Calculations on trigonal GeSi5Sn2 (P3m1) with PBEsol yield an elastic Debye temperature of 367.4 K.
With PET-MAD-S 1.6 (machine-learned potential), we obtain for monoclinic calcium tungstate (P2/c) a volume of 12.6 Å³ per atom. When CaWO4 (I41/a) is measured, the volume is 13.03 Å³/atom (diffraction).